DFT results

At the vdW-DF-cx level, trigonal cesium nitrate (No. 144) shows a lattice parameter a of 10.880 Å and a c of 7.698 Å. In the lab, CsNO3 (P31) shows a = 10.95, c = 7.716 Å (II (trigonal), 298 K). According to DFT-r2SCAN, weissbergite (TlSbS2) (P-1) has a lattice parameter a of 6.245 Å, a length of lattice vector b of 6.450 Å, a c of 11.872 Å, an α of 101.13 deg, a crystallographic angle β of 97.42 deg and a lattice angle γ of 104.02 deg. In experiments on it, a = 6.123, b = 6.293, c = 11.838 Å (on the paper's own axes). According to B3LYP, rhombohedral thorium(IV) nitride (No. 166) has a lattice parameter a of 3.887 Å and a c of 28.026 Å. Experimentally, Th3N4 (R-3m) has a = 3.871, c = 27.385 Å (hR7). According to B3LYP, tetragonal CoLaGe3 (No. 107) has a lattice parameter a of 4.402 Å and a c of 9.987 Å. In the lab, it shows a = 4.351, c = 9.872 Å (tetragonal BaNiSn3 type, 300 K, powder X-ray diffraction).